* rhombohedral Sb(0001) surface (R-3m, no. 166), 7.4 Å thin film: PBEsol+SOC (remark: doubtful: the k-mesh, or the interpolation on it, may be too coarse) D(E) averaged from about 0.2 eV below to about 0.2 eV above EF 0.104 states/eV per atom
* Sb2 Se2 Sn1 Te2 (R3m, no. 160), sheet, 2-layer: HSE06 (remark: doubtful: the step to a band edge, which was taken from another method's bands, may not hold here) electron affinity (EA) 5.1 eV
* La1 O4 Ta1(0 1 0) surface (Cmc2_1, no. 36), 7.3 Å thin film: HSE06@PBE calculated electronic band gap 5.2 eV
* Hf1 Si1 (P6_3/mmc, no. 194): PBEsol calculated electronic band gap 0.0 eV
* diamond cubic Sn(1 1 1) surface, hydrogen-terminated film, 15.1 Å thick: PBEsol workfunction 4.5 eV
* Al3 As6 B2 Ga1 (P31m, no. 157): PBEsol mean atomic volume 19 Å^3/atom
* perovskite-type RbNbO3 (Amm2): r2SCAN lattice parameter along the a axis 3.985 Å, b-axis length 5.860 Å, unit-cell edge length c 5.901 Å [measured: a = 3.991, b = 5.822, c = 5.864 Å (300 K, diffraction, on the paper's own axes)]
* Co5 Nb3 Ni3 (Cm, no. 8): r2SCAN (remark: doubtful: it includes the strain energy of another functional's geometry) formation energy from the elements 0.0 eV per atom
* Li1 Mg14 Sn1 (Amm2, no. 38), neutral antisite Li on the Mg sublattice (site 7 of 7), 32-site supercell, all Δμ = 0 relative to the elemental phases: PBE (remark: doubtful: it includes the strain energy of another functional's geometry) ΔEf -0.2 eV
* NbMoSe4 (P-6m2), neutral Mo-on-Se antisite (next to 3 Mo), 24-atom cell: GFN1-xTB (tight binding) (remark: doubtful: it relaxed to a cell whose proportions differ from the given one's by over 8%) D(E) averaged from about 0.4 eV below to about 0.4 eV above EF 0.737 states/eV per atom
* Ag3 K1 Se2 (C2/m, no. 12): PBE lattice parameter along the a axis 16.70 Å, b-axis length 4.421 Å, unit-cell edge length c 8.951 Å [measured: a = 16.61, b = 4.384, c = 8.759 Å (crystal structure determination, on the paper's own axes)]
* cubic Mn3Ga (Fm-3m, no. 225): PBEsol (remark: not the ground state) lattice parameter along the a axis 5.670 Å, D_calc 8.545 g/cc, average distance from each atom to its closest neighbor 2.455 Å, shortest interatomic distance 2.455 Å [measured: Mn3Ga (D0_3, Fm-3m): a = 5.91 Å (cubic, out-of-plane parameter, film on V (001)); Mn3Ga (tetragonal, I4/mmm): density = 7184 kg/m³, or 7.184 g/cm³ (300 K, from X-ray cell)]
* Ge1 N8 Si5 (I-4, no. 82), neutral Si vacancy (site 1 of 2), 28-site supercell, all Δμ = 0 relative to the elemental phases: r2SCAN+D3(BJ)-ATM (remark: doubtful: it includes the strain energy of another functional's geometry) ΔEf 10.6 eV
* Lu1 O8 Ta2 Y1 (C2, no. 5), neutral interstitial Ta, supercell of 24 atoms: r2SCAN maximum displacement of a host atom from its unrelaxed position 0.296 Å
* Ge1 S1 Se1, sheet: PBE lattice parameter along the a axis 3.541 Å, average distance from each atom to its closest neighbor 2.495 Å, thickness excluding van der Waals radii 2.907 Å, average distance d_avg from Ge to the 6 nearest atoms 2.509 Å
* cubic BaCl2(1 1 1) surface, 17.1 Å thin film: PBE average distance from each atom to its closest neighbor 3.184 Å, geometric slab thickness excluding atomic radii 14.98 Å, shortest interatomic distance 3.167 Å
* Bi7 Pt4 Sb1 (R3, no. 146), neutral antisite Sb on the Pt sublattice (next to 6 Bi), 24-site supercell, all Δμ = 0 relative to the elemental phases: PET-OMat-S (machine-learned potential) ΔEf 1.3 eV
* zincblende FeN: r2SCAN (remark: doubtful) D(E) averaged from about 0.2 eV below to about 0.2 eV above EF 0.564 states/eV per atom, average Fermi velocity 3.991 10⁵ m/s
* Cl2 Mg1 (Pmma, no. 51), sheet, 2-layer: r2SCAN+D3(BJ) electron affinity (EA) 2.6 eV
* monoclinic HfO2 (P21/c), (001) surface, 13.2 Å film: PBEsol electron affinity (EA) 3.4 eV [measured: HfO2 (phase not stated): electron affinity = 2.5 eV]
* GaBNSb (P3m1): vdW-DF-cx (remark: doubtful: it includes the strain energy of another functional's geometry) formation energy from the elements 0.0 eV per atom
* Nb1 Ru5 Ta1 Ti3 (Pm, no. 6): rSCAN (remark: doubtful: it includes the strain energy of another functional's geometry) formation energy from the elements -0.6 eV per atom
* LiAg3 (I4/mmm): TPSS D(E) averaged from about 0.4 eV below to about 0.4 eV above EF 0.278 states/eV per atom
* Ag1 Al1 Cu1(1 0 0) surface (I4mm, no. 107), 11.0 Å thin film: r2SCAN surface energy 1.5 J/m²